Simulation summary

| formula | symmetry | method | volume per atom [Å³/atom] | measured |
|---|---|---|---|---|
| half-Heusler LiAlSi | - | r2SCAN meta-GGA | 17.3 | volume 17.38 Å³/atom (diffraction) |
| Zr2NiRuSb2 | I-42d | r2SCAN meta-GGA | 20.0 | - |
| La2MgZn | P4/mmm | r2SCAN meta-GGA | 28.7 | - |
| Pb2UO5 | C2/c | r2SCAN meta-GGA | 16.7 | - |
| FeCoAl2 | P4/mmm | r2SCAN meta-GGA | 11.8 | - |
| Mg2AgAl | Cmcm | r2SCAN meta-GGA | 18.9 | - |
| Mn4PdS8 | C2/m | r2SCAN meta-GGA | 17.9 | - |
| Ti6Pb2O | P-3m1 | r2SCAN meta-GGA | 16.6 | - |
| Ba4AsSBr2 | P2/m | r2SCAN+rVV10 | 35.6 | - |
| BaZnIn3 | I4mm | r2SCAN meta-GGA | 27.4 | - |
| C10H4Cl2N2S | P-1 | r2SCAN+rVV10 | 12.3 | volume 13.25 Å³/atom (299 K, diffraction) |
| Ni2RhCu | I4/mmm | r2SCAN meta-GGA | 11.7 | - |